AgScSi2O6 (C2/c), at 300 K; r2SCAN; median speed (heat carriers along the best direction) 2.1 km/s; median lifetime (heat carriers along the best direction) 1.1 ps
BaCa2In6O12 (P-6); r2SCAN; energy above hull 0.0 meV/atom; cohesive energy 4.84 eV/atom; density 6.60 g/cm³
zincblende zinc selenide (F-43m, cubic); r2SCAN; mean linear thermal expansion at 300 K 7.9 ppm/K; mean linear thermal expansion from 300 to 1000 K 8.4 ppm/K; fully quasi harmonic thermal expansion at 300 K 8.2 ppm/K; mean Gruneisen parameter at 300 K 0.88; thermal pressure at 300 K 1.5 MPa/K; zero point swelling 0.41 % of volume [expt.: linear thermal expansion coefficient = 7.1 10⁻⁶/K (273 K), Grüneisen parameter = 0 (zincblende, low-temperature limit, from thermal expansion)]
hexagonal perovskite Ba5Nb4O15; r2SCAN; compliances at 0 K (S11 + S12) 3.84 1/TPa; compliances at 0 K (S13) -1.42 1/TPa; compliances at 0 K (S33) 6.46 1/TPa
ordered Hf0.875Ti0.125O2 (P1, triclinic); r2SCAN; mean electronic permittivity 4.90; mean static permittivity 25.0; mean polar phonon 74 meV; mean phonon 46 meV
TeSe2 (C2, monoclinic); HSE06+SOC; undoped carriers of each sign (600 K) 1.3e+15 per cm³; undoped carriers of each sign (900 K) 1e+17 per cm³
Ce(IO3)4 (P42/n, tetragonal); r2SCAN and r2SCAN+rVV10; highest polar longitudinal frequency 830 cm-1
Ca4ZnO5 (I4); r2SCAN; static dielectric constant 21.8
stannite Ag2CdSnS4, conduction electrons; r2SCAN+SOC (remark: The undoped crystal's own electrons and holes change the coefficient by 10 μV/K or more up to 10¹⁸ per cm³ at 900 K, and the second set's often at heavier doping and lower temperature too. Those values hang on the gap, and on giving electrons and holes the same relaxation time. r2SCAN usually makes a gap too narrow. HSE06 gives these bands a gap of 1.31 eV); Seebeck coefficient at 300 K (doping 1e+18 per cm³) -241 μV/K; Seebeck coefficient at 300 K (doping 1e+19 per cm³) -89 μV/K; Seebeck coefficient at 300 K (doping 1e+20 per cm³) -27 μV/K
SrCuBi (P63/mmc, hexagonal); r2SCAN+rVV10; mean on site force constant (Sr) 56 N/m; mean on site force constant (Cu) 61 N/m; mean on site force constant (Bi) 106 N/m
zinc sulfide (ZnS) (P3m1, trigonal); r2SCAN; powder d 5.78 pm/V; largest d with pump and harmonic polarised alike 11.4 pm/V; Miller ratio 0.067 pm/V
Sc3PtAl3Ge2 (P-62m, hexagonal); PBEsol+SOC; plasma energy 3.0 eV; root mean square Fermi speed 0.35 ×10⁶ m/s; states of both spins at Fermi level 0.50 per eV per atom; electron phonon coupling lambda 0.48; transport electron phonon coupling 0.46; phonon energy below which half of the transport coupling lies 23 meV
Bi2Pd(SeO3)4 (P21/c, monoclinic); r2SCAN (remark: without LO-TO splitting); highest zone-center phonon 833 cm-1
Ca3TaN3 (Cmcm, orthorhombic); r2SCAN; highest phonon frequency 804 cm-1; mean phonon frequency 295 cm-1; Debye temperature of the mean phonon frequency 566 K; widest phonon gap 140 cm-1; zero point energy 54.9 meV/atom; isochoric specific heat at 298 K 0.420 J/(g K)
Li2Ta4O11 (R-3c), holes; r2SCAN+SOC; Seebeck coefficient at 900 K (doping 1e+18 per cm³) 818 μV/K; Seebeck coefficient at 900 K (doping 1e+19 per cm³) 620 μV/K; Seebeck coefficient at 900 K (doping 1e+20 per cm³) 422 μV/K; Seebeck coefficient at 900 K (doping 1e+21 per cm³) 234 μV/K
Rh2Al5 (P63/mmc), at 300 K; r2SCAN; median free path (heat carriers) 44 nm; median speed (heat carriers) 3.5 km/s; median lifetime (heat carriers) 9.4 ps
NiCO3 (R-3c), at 300 K; r2SCAN+U; lattice thermal conductivity (a) 14 W/(m K); lattice thermal conductivity (b) 14 W/(m K); lattice thermal conductivity (c) 14 W/(m K)
Ba5Si2N6 (P212121, orthorhombic); r2SCAN (remark: signs depend on the cell's orientation); piezoelectric strain coefficient (d14) -9.6 pC/N; piezoelectric strain coefficient (d25) -22.7 pC/N; piezoelectric strain coefficient (d36) -2.5 pC/N
ordered Mg0.5Zn0.5O (I-42d, tetragonal), T/K = 600; r2SCAN; lattice thermal conductivity 13 W/(m K); isotopically pure lattice thermal conductivity 13 W/(m K); lattice thermal conductivity in 100 nm grains 8.0 W/(m K); lattice thermal diffusivity 4.0 mm²/s; isochoric heat capacity 3.26 MJ/(m³ K); heat capacity weighted anharmonic linewidth percent of frequency 2.0
AgZnAsS3 (Cc, monoclinic); r2SCAN (remark: without LO-TO splitting); highest zone-center phonon 383 cm-1
Co2(SeO3)F2 (Pnma, orthorhombic), T/K = 600; r2SCAN+U; frequency below which heat is carried in 100 nm grains (50%) 66 cm-1; frequency below which heat is carried in 100 nm grains (90%) 241 cm-1
FeOsO4 (I41md, tetragonal), T/K = 300; r2SCAN+U; lattice thermal conductivity within one 100 nm grain (a) 8.8 W/(m K); lattice thermal conductivity within one 100 nm grain (b) 8.8 W/(m K); lattice thermal conductivity within one 100 nm grain (c) 9.1 W/(m K)
yttrium disilicate (Y2Si2O7) (P21/m, monoclinic); r2SCAN (remark: without LO-TO splitting); highest zone-center phonon 1082 cm-1
Sr(BrO3)2·H2O (C2/c, monoclinic), conduction electrons; HSE06+SOC; Seebeck coefficient at 900 K (doping 1e+18 per cm³) -743 μV/K; Seebeck coefficient at 900 K (doping 1e+19 per cm³) -545 μV/K; Seebeck coefficient at 900 K (doping 1e+20 per cm³) -347 μV/K; Seebeck coefficient at 900 K (doping 1e+21 per cm³) -153 μV/K
Ba3V2S8 (R-3m, rhombohedral); r2SCAN+rVV10 (remark: has imaginary modes; without LO-TO splitting); highest zone-center phonon 528 cm-1
vanadium pentoxide (V2O5) (P-1, triclinic); r2SCAN; electron Frohlich coupling 4.47; electron polaron binding 303 meV; electron polaron mass 8.9 m_e; hole Frohlich coupling 5.87; mean longitudinal polar phonon 65 meV
T′-phase neodymium cuprate, T/K = 600; r2SCAN; lattice thermal conductivity 3.7 W/(m K); isotopically pure lattice thermal conductivity 3.7 W/(m K); lattice thermal conductivity in 100 nm grains 3.1 W/(m K); lattice thermal diffusivity 1.3 mm²/s; isochoric heat capacity 2.89 MJ/(m³ K); heat capacity weighted anharmonic linewidth percent of frequency 6.0
ScWN3 (P21/m, monoclinic); r2SCAN; electron Frohlich coupling 0.911; electron polaron binding 68 meV; electron polaron mass 0.62 m_e; hole Frohlich coupling 1.13; hole polaron binding 84 meV; mean longitudinal polar phonon 75 meV
aluminum nitride (AlN) (F-43m, cubic); r2SCAN; mean static permittivity 8.0; mean polar phonon 113 meV; mean phonon 66 meV [expt.: AlN (F-43m): static permittivity = 8.07 (film, from the ellipsometric dielectric function)]
FeAl2 (Fddd, orthorhombic); r2SCAN; mean on site force constant (Fe) 173 N/m; mean on site force constant (Al) 164 N/m
SnTeSe4 (P2/m, monoclinic), T/K = 600; r2SCAN+rVV10; median free path (heat carriers) 17 nm; median speed (heat carriers) 1.9 km/s; median lifetime (heat carriers) 7.9 ps
smithsonite (ZnCO3) (R-3c); HSE06; electronic permittivity 3.10; refractive index 1.76; birefringence 0.212; reflectance below the gap 0.076; electronic polarisability 4.59 Å³ per formula unit [expt.: refractive index = 1.7, size of the birefringence = 0.23 (smithsonite, at 589 nm)]